Simulation summary

Task: estimate the PBE+D4 result for a 2D sheet of InSe (indium monoselenide) (R3m, No. 160) (2-layer).
Answer: IP 5.7 eV

Q: What does HSE06 give for the (100) Al3As2Sb surface (Imm2, No. 44) (6.2 Å thick film)?
A: The IP is 5.6 eV.

Q: What does r²SCAN+D3(BJ)-ATM give for the (11-20) facet of gallium aluminum indium phosphide GaAlInP3 (P3m1, No. 156) (9.9 Å thick film)?
A: The IP is 5.6 eV.

Task: estimate the rVV10 result for a 2D sheet of BiSbTe3 (P21/m, No. 11) (1-layer slab).
Answer: IP 5.3 eV

Q: What does HSE06+D3(BJ) give for the (001) surface of rock-salt BaSe (Fm-3m) (9.9 Å film)?
A: The IP is 4.8 eV.
When BaSe (cubic, Fm-3m) is measured, the ionisation energy is 4.7 eV (298 K, photoelectric threshold).

Q: What does PBE give for the (11-20) ordered Cd0.5Hg0.5S0.5Se0.5 surface (P3m1, No. 156) (6.3 Å thick film)?
A: The IP is 5.7 eV.

Q: What does optB88-vdW give for a 2D sheet of GeSb2Te4 (GST124) (R3m, No. 160) (1-layer slab) (remark: doubtful)?
A: The IP is 5.2 eV.

Task: estimate the PBE+D4 result for the (11-20) facet of Ca2NBr (calcium nitride bromide) (R-3m, No. 166) (5.5 Å thick film).
Answer: IP 2.9 eV

Task: estimate the PBE result for a neutral S-on-Se antisite defect in a sheet of GeSSe (36 atoms per supercell) (remark: doubtful).
Answer: IP 6.1 eV

Task: estimate the PBE result for a 2D sheet of ordered PtSSe0.5Te0.5 (P3m1, No. 156) (1-layer slab) (remark: doubtful).
Answer: IP 5.9 eV

Q: What does LDA give for the (0001) phenacite-type germanium nitride surface (6.1 Å thick film)?
A: The IP is 6.5 eV.

Task: estimate the optB88-vdW result for a 2D sheet of MoSSe (P-3m1, No. 164) (4-layer).
Answer: IP 5.6 eV

Task: estimate the HSE06@PBE result for a 2D sheet of tin zinc sulfide SnZnS2 (remark: doubtful).
Answer: IP 6.6 eV

Q: What does HSE06@PBE give for a 2D sheet of Sb2Se2Te (R3m, No. 160) (3-layer) (remark: doubtful)?
A: The IP is 5.4 eV.

Q: What does HSE06 give for the (111) facet of cubic diamond (carbon) (16.5 Å thick hydrogen-passivated film)?
A: The IP is 4.0 eV.

Q: What does r²SCAN+rVV10 give for a 2D sheet of MoSTe (R3m, No. 160) (1-layer slab) (remark: doubtful)?
A: The IP is 6.1 eV.

Q: What does LDA give for the (10-10) surface of 6H-ZnS (P63mc) (4.4 Å film)?
A: The IP is 4.9 eV.
Experimentally, ZnS (phase not stated) has an ionisation energy of 7.5 eV.

Task: estimate the PBE result for a 2D sheet of WO2 (tungsten dioxide) (R3m, No. 160) (2-layer).
Answer: IP 6.5 eV

Q: What does rev-vdW-DF2 give for a 2D sheet of ordered GeS0.5Se0.5 (P21/m, No. 11) (1-layer slab)?
A: The IP is 4.8 eV.
In experiments on GeS0.5Se0.5 (alloy, Pnma), the ionisation energy is 5.6 eV (XPS).

Task: estimate the HSEsol result for the (100) ScBaO2I surface (Cmcm, No. 63) (12.1 Å thick film).
Answer: IP 7.1 eV

Task: estimate the r²SCAN+D3(BJ) result for a 2D sheet of ordered InTe0.25Se0.25S0.5 (Pm, No. 6) (2-layer) (remark: doubtful).
Answer: IP 6.1 eV

Q: What does PBE give for the (100) surface of orthorhombic ZnGeN2 (Pna21) (8.2 Å film)?
A: The IP is 5.5 eV.

Task: estimate the r2SCAN result for the (010) surface of InGa4P5 (Cm) (5.8 Å film).
Answer: IP 5.6 eV

Task: estimate the PBEsol result for the (100) gamma-TaNO surface (6.2 Å thick film).
Answer: IP 7.4 eV

Task: estimate the PBEsol result for the (010) ordered Sc0.5In0.5N surface (C2/m, No. 12) (6.5 Å thick film).
Answer: IP 4.4 eV

Q: What does BLYP give for the (0001) surface of β-Sn3N4 (P63/m) (8.6 Å film)?
A: The IP is 5.5 eV.
In experiments on Sn3N4 (Fd-3m), the ionisation energy is 5.9 eV (film).

Q: What does PBE+D3(BJ) give for a 2D sheet of HfS2 (hafnium disulfide) (P63/mmc, No. 194) (2-layer)?
A: The IP is 6.6 eV.

Task: estimate the RPBE result for the (110) facet of lead tin telluride PbSnTe2 (P4/mmm, No. 123) (16.2 Å thick film).
Answer: IP 4.1 eV

Q: What does HSE06@PBE give for the (11-20) alpha-lithium aluminate surface (7.1 Å thick film)?
A: The IP is 7.0 eV.

Q: What does r²SCAN+rVV10 give for the (001) facet of NaMgF3 (sodium magnesium fluoride) (Pnma, No. 62) (10.7 Å thick film)?
A: The IP is 8.4 eV.

Q: What does PBE give for the (11-20) surface of SnSiC2 (P63mc) (5.0 Å film)?
A: The IP is 4.7 eV.

Task: estimate the PBE0@PBE result for the (11-20) facet of magnesium cadmium zinc telluride MgCdZnTe3 (P3m1, No. 156) (9.1 Å thick film).
Answer: IP 6.3 eV